crystal	space group	case	measured	theory	volume per atom [Å3/atom]
Sn3AgAu	No. 5	-	-	MACE-MPA-0 (machine-learned potential)	24.3
PtCoAl2	P4/mmm	-	-	DFT (PBE)	13.2
GaInTe3	No. 155	-	-	DFT (PBEsol)	29.6
SnSiGe2	No. 160	-3% (0001) biaxial strain	-	DFT (PBEsol)	23.7
Zn2NBr	Pnma	-	-	DFT (PBE)	18.8
In4Te2SeS	P3m1	P3m1 order with 0% unlike pairs	-	DFT (LDA)	30.4
L12 scandium trialuminide	No. 221	-	-	DFT (PBE)	17.3
tetragonal germanium dioxide	-	-1% (001) biaxial strain	unstrained GeO2 (P42/mnm): volume = 9.22 Å³/atom (diffraction)	DFT (PBEsol)	9.3
TiGeSi	No. 43	uniaxially strained by +1.5% along [010]	-	DFT (PBEsol)	14.8
Ga3NP2	P3m1	-	-	DFT (PBEsol)	17.1
Mo2Ru3	P-3m1	-	-	MACE-MPA-0 (machine-learned potential)	14.7
SnHfO4	No. 65	at 2.5 GPa	-	WC	12.2
MgCuS2	No. 187	-	-	PBE+D3(BJ)	19.3
rock-salt CsF	Fm-3m	-	volume = 27.11 Å³/atom (diffraction)	DFT (LDA)	24.7
alpha-Ti	P63/mmc	-	volume = 17.66 Å³/atom (diffraction)	DFT (PBE)	17.4
Ru3RhAl4	P4/mmm	P4/mmm order with 33% unlike pairs	-	DFT (PBEsol)	13.2
Ge2Sb2STe4	No. 160	-	-	rev-vdW-DF2	29.1
Mo2Se3Te	Pmm2	-2.25% biaxial strain in the (010) plane	-	PBE+D3(BJ)	20.2
VHfCN	No. 160	-	-	DFT (r2SCAN)	10.4
NbTa2Si6	No. 21	+1% (001) biaxial strain	-	DFT (r2SCAN)	14.7
CuNa4O3	No. 9	-	-	MACE-MPA-0 (machine-learned potential)	14.9
NbTaSe5	No. 1	-	-	r2SCAN+D3(BJ)-ATM	26.4
CoFeGeSi	No. 4	+0.5% (001) biaxial strain	-	DFT (PBE)	11.9
Ru2GeSi	No. 4	uniaxially strained by -0.8% along [001]	-	DFT (PBEsol)	13.5